First-principles data

Co1 Cu4 Nb1 (space group F-43m, no. 216), +3% (001) biaxial strain, out-of-plane dimension fixed
functional: hybrid DFT (HSE06)
elastic strain energy: 26.18 meV/atom
mean biaxial stress (tension positive): 10.46 GPa

Hf3VFe8 (space group R3m)
functional: DFT-PBEsol
remark: doubtful
enthalpy of formation: -0.28 eV per atom

Pb1 S2 Zn1 (space group P3m1, no. 156), at 2 GPa
functional: DFT (LDA)
effective mass of electrons: 0.41 mₑ

Co4 Sc3 Ta1 (space group P4/mmm, no. 123), +2% (001) biaxial strain, out-of-plane dimension fixed
functional: OFR2
calculated electronic band gap: 0.00 eV

In1 Ni1 Se8 Ti4 (space group F-43m, no. 216)
functional: DFT-PBEsol
calculated electronic band gap: 0.00 eV

Cs1 Na2 Se4 V1 (space group I-42m, no. 121)
functional: DFT (LDA)
effective mass of electrons: 0.86 mₑ

TiAl2 (space group Cmmm), +2.25% shear strain between [001] and [010]
functional: DFT (r2SCAN)
average nearest-neighbor distance: 2.714 Å
minimum first-shell distance around Ti: 2.716 Å
maximum distance from Ti to its first-shell neighbors: 2.988 Å

As2 Sc1 Zn4 (space group P4_2/mnm, no. 136)
functional: optPBE-vdW
average volume per atom: 19.0 Å³/atom

Ge3 In2 Mg3 (space group Immm, no. 71)
functional: rSCAN
density of states within about 0.2 eV of the Fermi energy: 0.375 states/eV per atom

Al1 Cr1 (space group Fd-3m, no. 227), +3% (110) biaxial strain, out-of-plane dimension fixed
functional: DFT (r2SCAN)
largest single-site spin moment (m_max): 3.072 Bohr magnetons
atomic orbital magnetic moment (most magnetic element): -0.013 Bohr magnetons
elastic strain energy: 19.85 meV/atom
mean biaxial stress (tension positive): 7.124 GPa

TbTe (terbium monotelluride) (space group Fm-3m, no. 225), (110) plane strained biaxially by +2%
functional: DFT-PBEsol
remark: doubtful: the cells may be in different spin or electronic states, so their differences needn't come from the stated change
net magnetic moment μ: 2.79 μB/atom

Pd3 Pt2 Ru1 Si3 (space group Amm2, no. 38)
functional: BEEF-vdW
calculated electronic band gap: 0.00 eV

Fe1 Mn2 O9 Sr3 (space group P3m1, no. 156)
functional: MACE-MPA-0 (machine-learned potential)
GH: 81.64 GPa
Hill Young's modulus EH: 203.1 GPa
elastic constant C11: 241.1 GPa
elastic constant C12: 78.56 GPa
elastic constant C13: 74.67 GPa
elastic constant C33: 249.6 GPa

Cu1 Ge1 In2 O5 (space group P3m1, no. 156)
functional: BEEF-vdW
remark: doubtful: it includes the strain energy of another functional's geometry
enthalpy of formation: -0.99 eV per atom

BaZrO3 (BZO) (space group I4/mcm, no. 140)
functional: optPBE-vdW
average volume per atom: 15.2 Å³/atom
experiment: BaZrO3 (Pm-3m): volume 14.73 Å³/atom (diffraction)

C10H12Br2CuN4O2 (space group P-1, no. 2), at 4 GPa
functional: PBEsol+SOC
net magnetic moment μ: 0.03 μB/atom